Computed values

rSCAN gives PbSn4Te5 (space group I4/mmm, no. 139) ((100) in-plane biaxial strain of +3%) an atomic volume of 34 Å3/atom.
DFT (PBEsol) predicts that Cr3GaP (space group P-421m, no. 113) has an atomic volume of 13 Å3/atom.
As measured, CrN (Fm-3m) has a volume of 8.92 Å³/atom (diffraction). DFT (PBEsol) predicts that chromium mononitride (CrN) (space group P-6m2, no. 187) has an atomic volume of 8 Å3/atom.
EAM (force field) predicts that Ag2CoCu (space group P-6m2, no. 187) ((0001) in-plane biaxial strain of +1%) has an atomic volume of 15 Å3/atom.
DFT (PBEsol) gives PdO2 (space group P42/mnm) an atomic volume of 11 Å3/atom.
DFT (PBE) gives delafossite AgTaN2 (space group R-3m) an atomic volume of 14 Å3/atom.
As measured, unstrained Cr2Ta (P63/mmc) has a volume of 14.11 Å³/atom (diffraction). PET-OMAD-S (machine-learned potential) predicts that C14 Cr2Ta ((11-20) in-plane biaxial strain of +1.2%) has an atomic volume of 14 Å3/atom.
DFT (PBEsol) gives AlCuRh (space group P3m1, no. 156) an atomic volume of 13 Å3/atom.
PET-OMAD-S (machine-learned potential) gives tungsten triselenide (WSe3) (space group P4/nmm, no. 129) an atomic volume of 32 Å3/atom.
DFT (PBE) predicts that H2HfO6W (space group R-3, no. 148) has an atomic volume of 9 Å3/atom.
PW91 predicts that KLaTi2O6 (space group Amm2) has an atomic volume of 12 Å3/atom.
MACE-MPA-0+D3(BJ) (machine-learned potential) predicts that ordered W0.5Mo0.5S2 (space group R3m, no. 160) (+3% axial strain in the [1-100] direction) has an atomic volume of 18 Å3/atom.
DFT (PBE) gives Cd3MgS6Zn2 (space group P3m1, no. 156) (+1.5% axial strain in the [1-100] direction) an atomic volume of 24 Å3/atom.
In the lab, unstrained Mg3Sb2 (P-3m1) shows a volume of 26.18 Å³/atom (diffraction). r2SCAN meta-GGA predicts that trimagnesium diantimonide (Mg3Sb2) (space group P-3m1, no. 164) ((11-20) in-plane biaxial strain of +0.5%) has an atomic volume of 26 Å3/atom.
PET-OMAD-S (machine-learned potential) gives Al3O6Y (space group R3, no. 146) (+2.4% axial strain in the [0001] direction) an atomic volume of 10 Å3/atom.
DFT (PBE) predicts that Hg4Se3Te3Zn2 (space group Pm, no. 6) has an atomic volume of 32 Å3/atom.
Stillinger-Weber (force field) predicts that ordered Cd0.5Zn0.5Te (space group P-4m2, no. 115) (-0.8% axial strain in the [001] direction) has an atomic volume of 31 Å3/atom.
In experiments on unstrained FeNi3 (Pm-3m), the volume is 11.14 Å³/atom (diffraction). DFT (PBE) gives FeNi3 (space group Pmmn, no. 59) ((001) in-plane biaxial strain of +1%) an atomic volume of 11 Å3/atom.
SCAN predicts that ZrSnGe2O8 (space group Cmmm) has an atomic volume of 11 Å3/atom.
BLYP predicts that B20 GeRu (at a pressure of 4 GPa) has an atomic volume of 15 Å3/atom.
When unstrained K3Bi (P63/mmc) is measured, the volume is 45.17 Å³/atom (diffraction). r2SCAN meta-GGA gives cubic tripotassium bismuthide (space group Fm-3m, no. 225) (+1% axial strain in the [110] direction) an atomic volume of 40 Å3/atom.
PBE+D3(BJ) predicts that SnSrTe3 (space group P63/mmc, no. 194) has an atomic volume of 34 Å3/atom.
r2SCAN meta-GGA predicts that ordered Ga0.5Al0.5P (space group R3m, no. 160) has an atomic volume of 21 Å3/atom.
PET-OMat-S (machine-learned potential) gives Pt2Sb2Y (space group I4/mmm, no. 139) an atomic volume of 23 Å3/atom.
r2SCAN meta-GGA predicts that GeTi (space group F-43m, no. 216) has an atomic volume of 25 Å3/atom.
DFT (PBE) gives Ag2Cu3InSn2 (space group Pm, no. 6) (+1% axial strain in the [010] direction) an atomic volume of 19 Å3/atom.
PET-OMat-S (machine-learned potential) gives Ti2AgAl5 (space group P2) an atomic volume of 17 Å3/atom.
Stillinger-Weber (force field) gives ordered HgSe0.4Te0.6 (space group Cm, no. 8) an atomic volume of 31 Å3/atom.
DFT (PBEsol) gives CoIrSi2 (space group P4/mmm) an atomic volume of 12 Å3/atom.
r2SCAN+rVV10 gives ordered ZrSe0.5Te1.5 (space group P3m1, no. 156) ((0001) in-plane biaxial strain of +1%) an atomic volume of 30 Å3/atom.
PBE+U predicts that BCrLaO5 (space group P31, no. 144) has an atomic volume of 13 Å3/atom.
PET-OMAD-S (machine-learned potential) gives Cd3Pd3Sb2 (space group Pm, no. 6) an atomic volume of 19 Å3/atom.